{"formula": "Sc3GaO", "sg": "P63/mmc", "xc": "SOGGA", "formation energy [eV atom⁻¹]": -1.54}
{"formula": "TaRu2", "sg": "I4/mmm", "xc": "rev-vdW-DF2", "electronic DOS in a window of about ±0.2 eV centered on the Fermi energy [states/eV per atom]": 0.855, "Fermi-surface average of v_F [10⁵ m/s]": 4.017}
{"formula": "silver mercury gallium sulfide (AgHg2GaS4)", "sg": "I-42m, No. 121", "xc": "HSE06", "theoretical energy band gap [eV]": 1.18}
{"formula": "Ta2AuMg", "sg": "P4/mmm", "xc": "HSEsol", "min. optical phonon freq. at Γ (imag. as negative) [1/cm]": 93.40}
{"formula": "ZnTe (zinc telluride)", "sg": "P6_422, No. 181", "xc": "rSCAN", "cell volume per atom [A^3/atom]": 25.9, "measured": "ZnTe (F-43m): volume = 28.22 Å³/atom (diffraction)"}
{"formula": "ScSbSeTe2", "sg": "C2/m", "xc": "r2SCAN+D3(BJ)", "remark": "without LO-TO splitting", "top zone-centre optical mode [1/cm]": 255}
{"formula": "gold iridium selenide (AuIrSe2)", "sg": "R-3m, No. 166", "xc": "N12", "cell volume per atom [A^3/atom]": 22.0}
{"formula": "AgIn2PS2", "sg": "I-4m2, No. 119", "xc": "PBEsol", "min. optical phonon freq. at Γ (imag. as negative) [1/cm]": 38.06, "lattice thermal conductivity at 300 K, averaged over x, y and z [W/(m K)]": 2.659, "in-plane (⊥ c) lattice thermal conductivity at 300 K [W/(m K)]": 3.283, "lattice thermal conductivity (κ_xx + κ_yy + κ_zz)/3 at 300 K with one isotope per element [W/(m K)]": 2.667}